{"formula": "Ni2TiIn", "sg": "Fm-3m", "expt.": "a = 6.098 Å (X-ray diffraction)", "xc": "HSE06+D3", "unit-cell parameter a [Å]": 5.965}